Simulation summary

tetragonal HfNb2Cu [P4/mmm, no. 123], on the lattice of HfZr2Cu
functional: PBEsol+SOC
calculated band-gap energy: 0.00 eV

tetragonal MgAg2ZrSe4 [I-4, no. 82]
functional: r2SCAN meta-GGA
mh* (harmonic average over directions): 1.150 m_0

orthorhombic HfO2 [Pbcn, no. 60], -0.75% uniaxial strain along [001]
functional: HSE06 hybrid DFT
remark: doubtful
mh* (harmonic average over directions): 2.744 m_0

tetragonal VNi7Ge2 [I4/mmm, no. 139], at 2 GPa
functional: optB88-vdW
calculated band-gap energy: 0.00 eV

zircon-type YbAsO4, +3% uniaxial strain along [001], other dimensions held
functional: MS2
electron effective mass m*: 0.40 m_0

orthorhombic Sc2TaCo [Imm2, no. 44]
functional: HSE06 hybrid DFT
calculated band-gap energy: 0.00 eV

tetragonal Fe2Rh5Pt [I4/mmm, no. 139]
functional: r2SCAN meta-GGA
E_f: -0.15 eV atom⁻¹

delafossite AgAlO2 [R-3m, no. 166], -0.75% uniaxial strain along [11-20]
functional: DFT (PBEsol)
atomic volume: 10.9 Å^3/atom
expt.: unstrained AgAlO2 (P63/mmc): volume = 11.09 Å³/atom (diffraction)